First-principles data

- tetragonal TaVSi2P2 in #99: r²SCAN volume 14.2 Å³ per atom
- tetragonal TaGeSb in #129: PET-OMat-S (machine-learned potential) volume 19.5 Å³ per atom
- orthorhombic HfSnO4 in #65, (001)-plane biaxial strain: -1.5%: GGA-PBEsol volume 12.1 Å³ per atom
- Ca2SSe in P4/mmm, +1.5% biaxial strain in the (001) plane: PET-OMat-S+D3(BJ) (machine-learned potential) volume 24.5 Å³ per atom
- hexagonal YTlSSe in #187, under uniaxial strain of -3.6% in the [0001] direction: LDA volume 25.2 Å³ per atom
- cubic Fr2LuInI6 in #225: HSE volume 50.8 Å³ per atom
- antiperovskite Ca3AuN: optB86b-vdW volume 21.9 Å³ per atom; vs experiment: volume 22.42 Å³/atom (diffraction)
- Al5AsSb4 in R3m, at 6 GPa: HSE volume 25.7 Å³ per atom